Calculated properties

Ca$_{2}$Co$_{17}$ (space group #166) by r2SCAN → maximum magnetic moment on an individual atom 2.00 Bohr magnetons, J$_{s}$ 1.46 T, absolute value of the spin polarization at E$_{F}$ 63 %, energy of the lowest non-ferromagnetic order relative to the ferromagnetic state 95 meV per magnetic atom
Bi7Ta3O18 (space group P1) by r2SCAN → bulk modulus 83 GPa
RbYSe$_{2}$ (space group #166) by r2SCAN → ρ$_{calc}$ 4.49 g/cm^3, decomposition energy (negative if stable) -160 meV atom⁻¹, energy of cohesion 4.52 eV per atom
Zn$_{8}$Be$_{8}$Ge$_{15}$RuN$_{32}$ (space group #81) by B3LYP → magnetic moment per atom 0.00 μ_B/atom
Zn3SnO2F6 (space group P2/m) by r2SCAN+rVV10 → shear modulus G 48 GPa, Young's modulus 129 GPa
Na2Dy8Ge6O24(O2) (space group P-3) by HSE06 (remark: 4f levels left out) → calculated smallest valence-to-conduction band separation at the same k-point 5.15 eV, calculated fundamental gap including spin–orbit effects 5.11 eV
GeSi7C8 (space group R3m), neutral Si vacancy, Si-rich by r2SCAN → E$_{f}$ 4.76 eV
Hf$_{7}$TeO$_{16}$ (space group #4) by HSE06 → calculated VBM–CBM gap 4.31 eV
MoN2 (space group P-6m2) by HSE06 → calculated VBM–CBM gap 1.25 eV
RuTa$_{2}$O$_{6}$ (space group #136) by r2SCAN+U → bulk modulus 229 GPa
SnO (tin monoxide) (space group #29) by r2SCAN+rVV10 → heat of formation -1.41 eV per atom; vs expt.: SnO (tetragonal, P4/nmm): formation enthalpy -286 kJ/mol
Al$_{2}$Cr$_{2}$V$_{2}$O$_{9}$ (space group #165) by HSE06 → heat of formation -2.73 eV per atom
β-indium monoselenide (space group #194) by HSE06 with spin-orbit coupling → calculated VBM–CBM gap 1.17 eV; vs expt.: band gap 1.34 eV (as the energy of the lowest free exciton, at 17 K, by optical absorption, on a single crystal)
spinel manganese ferrite, start: r²SCAN by spin-polarised G0W0 from r2SCAN → energy separation from the CBM up to the lowest empty d state in one-shot GW on r2SCAN 0.00 eV
RuPt (space group R-3m) by r2SCAN → atomic volume 14.4 Å3/atom
ErMgAg (space group P-62m) by r2SCAN → shear modulus G 19 GPa, Young's modulus 52 GPa
NdAgOS (space group #129), face: (0 0 1) by r2SCAN → weighted surface energy of the Wulff shape 0.78 J/m2, equilibrium morphology flatness 1.22, equilibrium crystal shape (ECS) elongation 1, Wulff shape sphericity Ψ 0.90, energy of formation of a 5 nm nanocrystal -2.017 eV per atom, area fraction of {001} facets in the Wulff shape 5 %
Ta$_{2}$CSe (space group #166) by r2SCAN → shear modulus G 57 GPa, Young's modulus 138 GPa
BSCl (space group #156), (0001)-oriented surface by r2SCAN+rVV10 → surface energy γ 0.15 J/m2
CsAg$_{2}$I$_{3}$ (space group #63) by r2SCAN+rVV10 → ρ$_{calc}$ 5.61 g/cm^3, energy of cohesion 2.68 eV per atom
La$_{2}$CoZnB (space group #129) by r2SCAN+rVV10 → calculated VBM–CBM gap 0.00 eV
Ge11Si5O32 (space group Cmmm) by r2SCAN → bulk modulus 264 GPa
In$_{5}$Al$_{7}$N$_{7}$ (space group #156), (0001)-oriented surface by r2SCAN → surface energy γ 0.18 J/m2
Y$_{4}$GaN$_{3}$ (space group #194) by r2SCAN → magnetic moment per atom 0.00 μ_B/atom
Sr$_{2}$Pt (space group #225), (331)-oriented surface by r2SCAN+rVV10 → surface energy γ 0.67 J/m2
Zr$_{2}$NS$_{2}$ (space group #164) by r2SCAN → atomic volume 18.4 Å3/atom
SrBiO$_{2}$I (space group #63) by r2SCAN → ρ$_{calc}$ 6.49 g/cm^3, energy of cohesion 4.22 eV per atom
LiAlGeTe$_{4}$ (space group #82) by r2SCAN → atomic volume 32.9 Å3/atom
Cu$_{2}$ThO$_{4}$ (space group #88) by r2SCAN+U → atomic volume 11.9 Å3/atom
calcium magnesium orthosilicate olivine by r2SCAN+U, at the ground state's structure → Ce(III) 5d level depth below E$_{C}$ (est.) 0.94 eV
Co$_{3}$NiGa$_{2}$ (space group #123) by r2SCAN → magnetic moment per atom 0.88 μ_B/atom
Y2BiO (space group P4/nmm) by r2SCAN → atomic volume 22.4 Å3/atom